Calculated properties

Compound; Space group; Case; experiment; Theory; Remark; Result
Zr2Ti3N5; C2/m; neutral Zr vacancy, 30-atom cell, from the pure elements; -; DFT (PBE); doubtful: it includes the strain energy of another functional's geometry; formation energy 2.63 eV
GaAlP₂; R3m; -; -; PET-OMAD-S (machine-learned potential); -; "polycrystalline shear modulus in the Voigt-Reuss-Hill approximation 43.68 GPa; modulus of elasticity (Hill average) 111.0 GPa"
alpha-Sn; Fd-3m; (111) surface, 11.5 Å film, hydrogen-capped; -; PET-MAD-S 1.6 (machine-learned potential); -; excess energy per unit surface area vs. the bulk and free H₂ molecules 0.489 J m⁻²
Sc₂InAlN₄; P2/m; neutral antisite Sc on the In sublattice, 32-atom simulation cell; -; HSE06 hybrid DFT; -; "theoretical max. energy gap near EF 2.353 eV; theoretical ε(lowest unoccupied) − ε(highest occupied) 2.353 eV"
AlSb; Cmc21; neutral Sb vacancy, under +0.5% of biaxial strain in the (11-20) plane, 32-atom cell; -; DFT (PBEsol); doubtful; "M_tot per cell 0.493 μ_B; maximum site-projected spin moment 0.028 μ_B"
BeTiCTe; R3m; (112̄0) surface plane, 6.7 Å thick layer; -; DFT (PBE); doubtful: it includes the strain energy of another functional's geometry; γ_surf -0.85 J m⁻²
ZrTiSi₂; Pmn2₁; (100) surface plane, 5.5 Å thick layer; -; PET-OMAD-S (machine-learned potential); -; γ_surf 2.02 J m⁻²
beta-lithium phosphate; -; -; Li3PO4 (Pnma): optical gap 8.16 eV (single crystal, 293 K, optical absorption edge at K = 100 cm-1); r2SCAN meta-GGA; -; "theoretical max. energy gap near EF 6.556 eV; theoretical ε(lowest unoccupied) − ε(highest occupied) 6.556 eV"